We ran GGA-PBEsol on a 2D sheet of SnPb$_3$S$_2$Se$_2$ and found that its calculated band gap is 1.3 eV.
We ran r²SCAN+D3(BJ) on a 2D sheet of brucite MgH$_2$O$_2$ [P$\bar{3}$m1, #164] (3 layers) and found that its calculated band gap is 4.1 eV.
We ran PBE0@PBE on the wurtzite aluminium phosphide (11$\bar{2}$0) surface (11.7 Å film) and found that its calculated band gap is 3.2 eV. In the lab, bulk AlP (zincblende, F-43m) shows a band gap of 2.45 eV (298 K, indirect).
When a (111) film of Cr (about 7 Å thick, with Mo for the outermost Cr) is calculated with LDA, the calculated band gap is 0.0 eV.
We ran HSE on a thin (10$\bar{1}$0)-oriented layer of zirconium mononitride (about 8 Å thick, with Hf for the outermost Zr) and found that its calculated band gap is 0.0 eV.
When ordered Hf$_3$Sn$_{0.5}$Si$_{0.5}$O$_8$ [C2/m, #12] is calculated with TPSS, the calculated band gap is 2.7 eV.
We ran HSE on MgZn$_2$Se$_3$ [P3m1, #156] and found that its calculated band gap is 2.6 eV.
We ran GGA-PBE on the Fe$_5$Ni (010) surface [Cmmm, #65] (12.1 Å film) and found that its calculated band gap is 0.0 eV.
When the (11-20) surface of Hg2Zn3S4Se [R3m] (7.9 Å film) is calculated with GGA-PBE, the calculated band gap is 1.9 eV.
We ran LDA on the (110) surface of chalcopyrite ZnGeP2 [I-42d] (5.8 Å film) and found that its calculated band gap is 0.2 eV. As measured, bulk ZnGeP2 (I-42d) has a band gap of 2.0 eV (single crystal, absorption edge and electroreflectance).
We ran GGA-PBE on La$_2$MgIn$_9$ [P$\bar{3}$m1, #164] and found that its calculated band gap is 0.0 eV.
When Cs2Ag2TiTe4 [P42/mcm] is calculated with r²SCAN, the calculated band gap is 1.2 eV.
When ordered In$_{0.5}$Al$_{0.5}$GaO$_3$ [R3, #146] is calculated with PBE0@PBE, the calculated band gap is 4.7 eV.
When a thin (311)-oriented layer of palladium (about 10 Å thick, with Fe for the outermost Pd) is calculated with LDA, the calculated band gap is 0.0 eV.
We ran PBE+D3 on the (100) surface of LaSbO4 [Pbcn] (8.1 Å film) and found that its calculated band gap is 2.1 eV.
When ordered Ga$_{0.2}$Al$_{0.8}$P$_{0.8}$As$_{0.2}$ [R3m, #160] is calculated with HSE, the calculated band gap is 2.1 eV.
We ran r²SCAN on Zr$_3$Si$_3$N$_8$ [Pm, #6] and found that its calculated band gap is 2.3 eV.
We ran GGA-PBEsol on the (001) surface of ZrS2 [P21/c] (12.4 Å film) and found that its calculated band gap is 1.0 eV. Measurements on bulk ZrS2 (1T, P-3m1) find a band gap of 1.68 eV.
We ran r²SCAN on a thin (110)-oriented layer of PtNiGeSi (about 7 Å thick ({110} on the underlying tetragonal axes), with Hf for the outermost Ge) and found that its calculated band gap is 0.0 eV.
We ran GGA-PBE on the (11-20) surface of MgZn4S5 [R3m] (5.8 Å film) and found that its calculated band gap is 2.7 eV.
When a 2D sheet of BiSb$_3$Se$_2$Te$_4$ [Cm, #8] (1 layer) is calculated with PBE+D3(BJ), the calculated band gap is 0.7 eV.
We ran HSEsol on rock-salt BaO [Fm-3m] and found that its calculated band gap is 3.1 eV. As measured, it has a band gap of 3.95 eV.
We ran PBEsol+D3 on the antifluorite lithia (110) surface (13.1 Å film) and found that its calculated band gap is 3.5 eV. Measurements on bulk Li2O (Fm-3m) find an optical gap of 6.6 eV (optical absorption).
When ordered PtSe$_{0.5}$S$_{0.5}$Te [P3m1, #156] is calculated with LDA, the calculated band gap is 0.0 eV.
We ran LDA on vulcanite copper(II) telluride [Pmmn, #59] and found that its calculated band gap is 0.0 eV.
We ran GW (G₀W₀@PBE) on tetragonal tungstic oxide [P4/nmm, #129] and found that its calculated band gap is 1.1 eV. Experimentally, WO3 (monoclinic I (γ-WO3), P21/c) has a band gap of 2.71 eV (powder, quasi-cubic crystals, mixed {002}, {200}, {020} facets).
We ran HSE on zinc-blende SiGe [F-43m] and found that its calculated band gap is 1.2 eV. In the lab, Si0.5Ge0.5 (alloy, amorphous) shows an optical gap of 1.45 eV (film, hydrogenated a-Si,Ge:H, about 50 at.% Ge, glow discharge, Tauc plot).
When the (001) surface of rock-salt PbTe [Fm-3m] (6.4 Å film) is calculated with HSE06@PBE, the calculated band gap is 1.5 eV. As measured, bulk PbTe (Fm-3m) has a band gap of 0.3 eV (298 K).
We ran B3LYP on TlInAl$_2$Br$_8$ [P$\bar{1}$, #2] and found that its calculated band gap is 3.5 eV.
We ran HSE06@PBE on the (0001) surface of α-quartz SiO2 [P3121] (5.5 Å film) and found that its calculated band gap is 5.3 eV. As measured, bulk SiO2 (hexagonal, P3121) has a band gap of 8.9 eV (direct).
When the (11-20) surface of Al4P2AsSb [R3m] (10.1 Å film) is calculated with HSE, the calculated band gap is 1.0 eV.
We ran HSE on the ordered Sn$_{0.5}$Ge$_{0.5}$Se$_{0.5}$Te$_{0.5}$ (11$\bar{2}$0) surface [R3m, #160] (10.6 Å film) and found that its calculated band gap is 0.9 eV.